Task: estimate the PBE result for Mn2P in P-62m (no spin).
Answer: cell volume per atom 11.0 Å3/atom
As measured, Mn2P (P-62m) has a volume of 12.26 Å³/atom (diffraction).

Task: estimate the revTPSS result for rock-salt scandium nitride.
Answer: cell volume per atom 11.5 Å3/atom
In experiments on it, the volume is 10.94 Å³/atom (diffraction).